Computed values

Compound  Symmetry  Case  Functional  Remark  Result  expt.
ScAlCO  #166  -  SevenNet-l3i5 (machine-learned potential)  -  volume 11.8 Å³/atom  volume 11.55 Å³/atom (293 K, diffraction)
RhPtAl2  #123  -  AM05  doubtful: it includes the strain energy of another functional's geometry  formation energy -1.00 eV/atom  -
Li4Fe3NiO8  R-3m  -1.2% biaxial strain in the (0001) plane  GGA-PBEsol  -  volume 7.9 Å³/atom  -
ordered Si0.5Ge0.5C  #187  biaxially strained by -2.25% in the (10-10) plane, cell otherwise fixed  GFN1-xTB (tight binding)  -  energy relative to the unstrained cell 11.78 meV/atom; mean in-plane stress, positive in tension -4.779 GPa  -
AgCrS2  #160  -  r²SCAN  -  bulk modulus 86 GPa  -
RbYCuN2  P-4m2  -  LDA  -  magnetic moment 0.05 μB/atom  -
CSi2O6  #5  -  GGA-PBE  -  lowest optical phonon at the zone centre (negative if imaginary) 126.3 cm⁻¹  -
ordered InTe0.25Se0.5S0.25  #156  -  PET-MAD-S 1.6+D3(BJ) (machine-learned potential)  -  elastic constant C44 10.70 GPa  -
ScGa2AlO6  #146  -  GW (G0W0@PBE)  -  calculated band gap 5.92 eV  -
LaNiBN  #129  under biaxial strain of +1.6% in the (110) plane  GGA-PBE  -  density of states within about 0.2 eV of the Fermi level 0.445 states/eV per atom  -
MnFeCo  I4mm  -1% uniaxial strain along [100]  GGA-PBEsol  -  volume 11.0 Å³/atom  -
L12 Ni3Mn  -  -  GGA-PBEsol  -  density of states within about 0.2 eV of the Fermi level 1.132 states/eV per atom; spin polarisation near the Fermi level 10.50 %; largest spin moment on one atom 3.067 μB; Drude plasma energy (mean over directions) 5.253 eV; resistivity times mean free path, ρλ (mean over directions) 7.261 10⁻¹⁶ Ω m²  ordered moment 3.15 μB (for Mn, atomically ordered alloy, approximate value)
V3Mn  #65  under uniaxial strain of -1.2% in the [001] direction  PET-OMAD-S (machine-learned potential)  -  volume 12.1 Å³/atom  -
AlAg2Ni  #25  under an applied pressure of 12 GPa  GGA-PBEsol  -  volume 13.5 Å³/atom  -
Ni2OSe  #166  -  LDA  -  density of states within about 0.2 eV of the Fermi level 0.758 states/eV per atom; mean Fermi velocity 3.147 10⁵ m/s  -
ordered Sn0.5Ge0.25Si0.25  #12  -  vdW-DF-cx  doubtful  density of states within about 0.2 eV of the Fermi level 0.063 states/eV per atom  -
Heusler LiAg2Sn  -  -  GGA-PBE  -  density of states within about 0.2 eV of the Fermi level 0.240 states/eV per atom; mean Fermi velocity 11.60 10⁵ m/s  -
V2S5  #139  -  GGA-PBEsol  -  density of states within about 0.2 eV of the Fermi level 0.650 states/eV per atom  -
NiAl2  #71  under biaxial strain of -1.6% in the (001) plane  GGA-PBE  -  lattice constant a 3.108 Å; lattice constant b 3.159 Å; lattice constant c 8.164 Å; density 4.667 g/cm³; mean distance to the nearest neighbour 2.557 Å; shortest distance from Ni to its first shell of neighbours 2.558 Å  -
rutile GeO2  -  under biaxial strain of +0.5% in the (001) plane  r²SCAN  -  energy relative to the unstrained cell 0.487 meV/atom; mean in-plane stress, positive in tension 2.099 GPa  -
ordered TiSSe0.5Te0.5  #156  -  GGA-PBE  doubtful: it includes the strain energy of another functional's geometry  formation energy -0.99 eV/atom  -
CdI2-type PtSe2  -  under uniaxial strain of +2% in the [0001] direction  PBE+D3(BJ)  -  lattice constant a 3.760 Å; lattice constant c 4.916 Å; density 9.740 g/cm³; mean distance to the nearest neighbour 2.526 Å; shortest distance from Se to its first shell of neighbours 2.526 Å; longest distance from Se to its first shell of neighbours 2.526 Å  unstrained PtSe2 (P-3m1): density 9.53 g/cm³; unstrained PtSe2 (trigonal, C6, P-3m1): a = 3.724, c = 5.062 Å
Ba2VRuO6  P4/mmm  +1.2% shear strain between [100] and [001]  LDA  doubtful  spin polarisation near the Fermi level 2.97 %  -
Zr3Si3N8  C2  -  MACE-MPA-0 (machine-learned potential)  -  volume 12.2 Å³/atom  -
ordered Sc0.75In0.25N  #166  under an applied pressure of 20 GPa  GGA-PBEsol  -  volume 10.6 Å³/atom  -
Ho2CoIn8  #123  -  GGA-PBE  -  formation energy -0.30 eV/atom  -
Nb3W4Mo  #35  biaxially strained by +2% in the (001) plane, cell otherwise fixed  vdW-DF  -  density of states within about 0.2 eV of the Fermi level 0.681 states/eV per atom; energy relative to the unstrained cell 21.82 meV/atom; mean in-plane stress, positive in tension 9.553 GPa  -
rock-salt NiO  -  lattice fixed to that of MnO  GGA-PBEsol  -  mean distance to the nearest neighbour 2.171 Å; mean distance from the Ni site to its 6 nearest neighbours 2.171 Å  -
IrSe2  #164  -  rev-vdW-DF2  -  volume 20.2 Å³/atom  IrSe2 (Pnma): volume 19.35 Å³/atom (diffraction)
Fe9PtNi2  #123  -  EAM (force field)  doubtful: it relaxed to a cell whose proportions differ from the given one's by over 8%  shear modulus (Hill average) 73.91 GPa; Young's modulus (Hill average) 194.7 GPa; elastic constant C11 316.0 GPa; elastic constant C12 72.30 GPa; elastic constant C13 152.3 GPa; elastic constant C33 213.6 GPa  -
MgPbO2  P4/nmm  +0.8% uniaxial strain along [001]  GW (G0W0@PBE)  -  calculated band gap 2.78 eV  -
1T-TaS2  P-3m1  at 4 GPa  PBE+D3(BJ)  -  volume 17.3 Å³/atom  TaS2 (Fmm2) at ambient pressure: volume 35.06 Å³/atom (diffraction)